According to PBE+rVV10L, V2S3Te (P3m1, no. 156) (keeping the Mo2S3Te lattice) has a density of states within about 0.2 eV of the Fermi energy of 0.580 states/eV per atom, a spin polarisation in the vicinity of the Fermi level of -50.13 % and a largest atomic spin magnetic moment of 0.774 μ_B.

According to PBEsol, HfVO4 (Pmn21, no. 31) has a mass density of 7.333 g/cm3, an avg. NN distance rNN of 1.925 Å, a lattice parameter along the a axis of 3.098 Å, a unit-cell edge length b of 9.284 Å, a lattice constant c of 4.621 Å and a mean bond length between the Hf site and its 6 nearest neighbours of 2.061 Å.

According to HSE03, ZrTiO4 (C2/m, no. 12) (ε_biax = +1.5% in the (010) plane) has a theoretical band gap of 4.8 eV. Experimentally, unstrained ZrTiO4 (alloy, Pbcn) has a band gap of 3.65 eV (diffuse reflectance at room temperature).

At the PBE level, Co4N (Pm-3m) (on the lattice of Mn4N) shows a density of states within about 0.2 eV of the Fermi energy of 1.298 states/eV per atom, a spin polarisation in the vicinity of the Fermi level of -81.76 % and a largest atomic spin magnetic moment of 1.884 μ_B. Experiment gives Co4N (Pm-3m) an ordered moment of 1.75 μB (film, for Co, 17 K, polarised neutron reflectivity at 0.5 T).

According to r²SCAN, a nanosheet of Ti2S2Se has a density of states within about 0.2 eV of the Fermi energy of 0.708 states/eV per atom.

At the PBE level, tetragonal Ta5Si3 (ε_biax = -0.5% in the (001) plane) shows a theoretical band gap of 0.0 eV. Measurements on unstrained Ta5Si3 (I4/mcm) find a band gap of 0 eV (metallic, no gap).

At the MACE-MPA-0 (machine-learned potential) level, Bi2O2S (I4/mmm, no. 139) shows a V/N of 18 Å^3/atom.

According to WC, WMoN2 (Pmc21, no. 26) has a theoretical band gap of 0.0 eV.

At the LDA level, TaMo5N6 (C2/m, no. 12) shows a V/N of 10 Å^3/atom.

According to PBE, BaPbZr2O6 (Pmm2, no. 25) (-1.6% uniaxial strain parallel to [001]) has an E(ε) − E(0) of 2.055 meV atom⁻¹ and a tension-positive uniaxial stress of -2.878 GPa.

At the PBEsol level, TiMoCu2 (P4mm, no. 99) shows a density of states within about 0.2 eV of the Fermi energy of 1.040 states/eV per atom, an average electron speed at the Fermi level of 2.188 10⁵ m/s, a direction-averaged ωp of 3.515 eV, an in-plane Drude plasma frequency of 3.614 eV, a Drude plasma frequency for light polarized along c of 3.308 eV and an orientationally averaged ρλ figure of merit of 11.21 10⁻¹⁶ Ω m².

At the MACE-MPA-0 (machine-learned potential) level, HfNbN2 (P-6m2, no. 187) (remark: without LO-TO splitting) shows a highest Γ-point phonon frequency of 360 cm⁻¹.

At the PBE level, SrHfSb6 (Cm, no. 8) (P = 1.5 GPa) shows a longest center-to-vertex distance in the Hf coordination polyhedron of 3.284 Å and a volumetric change of -3.803 %.

According to PET-MAD-S 1.6+D3(BJ) (machine-learned potential), 4H-SiC (P63mc, no. 186) (ε_biax = -1.5% in the (10-10) plane) has a V/N of 10 Å^3/atom. In the lab, unstrained SiC (R3m) shows a volume of 10.35 Å³/atom (diffraction).

At the PBEsol level, AgCuO (Cmcm, no. 63) (ε_biax = +3% in the (100) plane) shows a longest center-to-vertex distance in the O coordination polyhedron of 1.828 Å and a relative change in the (100) interplanar spacing of -2.424 %.

According to rev-vdW-DF2, GeSe (P63/mmc, no. 194) has a density of states within about 0.4 eV of the Fermi energy of 0.155 states/eV per atom and an energy relative to the rock-salt phase of 72.97 meV atom⁻¹.

At the LDA level, Hf2ZrS6 (P-3m1, no. 164) (-0.75% uniaxial strain parallel to [1-100]) shows a theoretical band gap of 0.6 eV.

At the TPSS level, SnMoSe4 (P-3m1) (remark: doubtful) shows a density of states within about 0.2 eV of the Fermi energy of 0.284 states/eV per atom.

According to r²SCAN, SrAl2SnO6 (P4/mmm, no. 123) has a density of states within about 0.2 eV of the Fermi energy of 0.113 states/eV per atom.

According to PBEsol, alpha-Ti (ε_biax = +0.5% in the (0001) plane) has a density of states within about 0.2 eV of the Fermi energy of 1.058 states/eV per atom, an average electron speed at the Fermi level of 2.769 10⁵ m/s, an E(ε) − E(0) of -0.029 meV atom⁻¹ and an avg. in-plane stress (+ = tension) of 1.018 GPa.

According to HSE06@PBE, InAl5Sb6 (C222, no. 21) has a theoretical band gap of 1.7 eV.

At the Stillinger-Weber (force field) level, HgZn3Te4 (P3m1, no. 156) shows a V/N of 30 Å^3/atom.

At the r²SCAN level, Hf2WVO8 (Cmmm, no. 65) (ε_biax = -1% in the (100) plane) shows a longest center-to-vertex distance in the Hf coordination polyhedron of 2.113 Å and a relative change in the (100) interplanar spacing of 0.367 %.

According to PBE, Ge2Bi2Te5 (Cm) (+2% biaxial strain in the (100) plane, other dimensions held) (remark: doubtful) has a hole effective mass mh* harmonically averaged over directions of 0.539 m_e.